Crystal & Space group & System & Theory & Volume [Å³ per atom] & measured \\
\hline
Pb2SeTe & R-3m, No. 166 & - & PBEsol & 30.8 & - \\
Zn7S4Se3 & R3m & R3m order with 29% unlike pairs & PBEsol & 20.5 & - \\
InGaN2 & P3m1, No. 156 & (11-20) biaxial strain, ε = -3% & PET-OMAD-S (machine-learned potential) & 13.0 & - \\
dhcp silver & - & - & SCC-DFTB (tight binding) & 19.3 & volume 18.04 Å³/atom (diffraction) \\
VCoSi & Pnma & - & PBE & 12.0 & volume 12.23 Å³/atom (293 K, diffraction) \\
GaBPSb & P3m1, No. 156 & (10-10) biaxial strain, ε = -1.6% & PET-MAD-S 1.6 (machine-learned potential) & 18.7 & - \\
CdZn3Se4 & P3m1, No. 156 & - & PET-MAD-S 1.6 (machine-learned potential) & 24.2 & - \\
GeSi9C2 & P3m1, No. 156 & (0001) biaxial strain, ε = +0.75% & PET-MAD-S 1.6 (machine-learned potential) & 17.3 & - \\
lead hafnate & R3m, No. 160 & (0001) biaxial strain, ε = +2% & PBE & 15.0 & unstrained PbHfO3 (Pbam): volume 14.10 Å³/atom (100 K, diffraction) \\
Tl2Ge2Br3I3 & Cm, No. 8 & - & PBEsol & 37.3 & - \\
VWC2 & Pmm2, No. 25 & (001) biaxial strain, ε = -1.5% & MACE-MPA-0 (machine-learned potential) & 9.7 & - \\
titanium dioxide & Fd-3m, No. 227 & (110) biaxial strain, ε = -1.5% & GFN1-xTB (tight binding) & 20.9 & unstrained TiO2 (P42/mnm): volume 10.39 Å³/atom (300 K, diffraction) \\